Na5Bi(P2O7)2 (P-1): theory against experiment

### Volume
| source | value | notes |
|---|---|---|
| r2SCAN meta-GGA | 12.64 Å³/atom | calculated |
| measured | 12.68 Å³/atom | diffraction |